First-principles data

At the WC level, LiZrIrSi (#216) shows a ΔHf of -0.8 eV/atom.

At the r2SCAN meta-GGA level, MnAl₆ (#63) (under uniaxial strain of -1.6% in the [010] direction) shows a length of lattice vector a of 7.492 Å, a unit cell dimension b of 6.302 Å, a c-axis lattice parameter of 8.792 Å, a mass per unit volume of 3.470 g/cc, a mean NN distance of 2.470 Å and a shortest Mn–X distance (X in the first shell) of 2.397 Å. Experimentally, MnAl6 (Cmcm) has a = 7.552, b = 6.498, c = 8.87 Å (on the paper's own axes). Experimentally, unstrained MnAl6 (Cmcm) has a density of 3.3065 g/cm³ (single crystal, contains slight Zn, Zn0.03Mn0.96Al6, X-ray density).

At the SevenNet-0 (machine-learned potential) level, Ti₃MoRu₂ (#123) shows a C44 of 35.78 GPa, a Voigt-Reuss-Hill Poisson ratio ν_VRH of 0.402, an aggregate compressional wave velocity VP of 5.625 km s⁻¹, a vt (polycrystal) of 2.282 km s⁻¹ and a Debye temperature (elastic) of 311.3 K.

According to DFT (PBEsol), Mg₃HgSe₄ (#25) (remark: doubtful) has a static relative permittivity of 10.

At the DFT-LDA level, TiB2 (P6/mmm) (on the lattice of CrB2) shows a DOS near EF (about ±0.2 eV) of 0.080 states/eV per atom.

According to HSE06 hybrid DFT, Co2CuAl4 (I4/mmm) has a ΔHf of 0.1 eV/atom.

According to vdW-DF-cx, MgGeN₂ (#8) has an average electron effective mass of 0.21 mₑ.

At the r²SCAN+rVV10 level, BiIn2FeO6 (R3) (remark: not the ground state) shows a volume of 13 Å3/atom.

According to r2SCAN meta-GGA, Fe₄Ni₃Pt₂ (#44) has a ΔHf of -0.2 eV/atom.

According to GAM, BaLaNiSbO₆ (#8) has a net magnetization of 0.2 Bohr magnetons per atom.

At the DFT (PBEsol) level, Au₂AgIn (#139) shows a Debye temperature (elastic) of 160.8 K.

According to r2SCAN meta-GGA, YRhH6 (R-3m) (-1% uniaxial strain along [0001]) has a volume of 8 Å3/atom.

At the HSE06 hybrid DFT level, Y2TeS (R-3m) shows a DOS near EF (about ±0.2 eV) of 0.241 states/eV per atom, a ⟨vF⟩ of 3.998 10⁵ m/s, a GH of 38.78 GPa, a Young's modulus (Voigt–Reuss–Hill average) of 99.92 GPa, an energy relative to the P63/mmc phase of 39.34 meV atom⁻¹ and a Voigt-Reuss-Hill Poisson ratio ν_VRH of 0.288.

According to r2SCAN meta-GGA, Rh₃Ni₃Ru₂Al₈ (#99) has a volume of 13 Å3/atom.

According to r²SCAN+D3(BJ), Li₂UO₄ (#65) (remark: doubtful) has an average electron effective mass of 8.46 mₑ.

At the PBEsol+SOC level, Rh₃Ag₂In (#123) shows a DOS near EF (about ±0.2 eV) of 1.203 states/eV per atom, a largest on-site spin moment of 0.766 μ_B and a maximum magnitude of the site-projected orbital moment of 0.126 μ_B.

At the MS-B86bl level, Mo3Au2 (I4/mmm) (on the lattice of Nb3Au2) shows a DOS near EF (about ±0.2 eV) of 0.687 states/eV per atom.

At the DFT-LDA level, KHgH₃ (#221) shows a bulk modulus B0 of 57 GPa.

At the DFT (PBEsol) level, Ta₇Fe (#139) shows a DOS near EF (about ±0.2 eV) of 0.896 states/eV per atom, a GH of 68.80 GPa, a Young's modulus (Voigt–Reuss–Hill average) of 186.5 GPa, a C11 of 302.3 GPa, a C12 of 172.8 GPa and a C13 of 167.3 GPa.

According to HSE06+D3(BJ), C₁₈H₁₀O₂ (#14) has a ΔHf of -0.1 eV/atom.

According to SCAN+rVV10, ScInAl₂N₄ (#123) (remark: doubtful) has an orientationally averaged effective hole mass (harmonic average) of 0.558 mₑ.

At the DFT (PBEsol) level, MgIn₂Te₄ (#97) (pressurized to 4 GPa) shows a reflectance at 589 nm of 52.00 %, an index of refraction n for 589 nm light of 4.678, a k at 589 nm of 2.597, an index of refraction n for 193 nm light of 1.188 and a k at 193 nm of 2.359.

According to r2SCAN meta-GGA, Al6Te2S (C2/m) has a calculated energy gap of 0.0 eV.

At the SevenNet-l3i5 (machine-learned potential) level, Co₂GeSi (#51) shows a volume of 12 Å3/atom.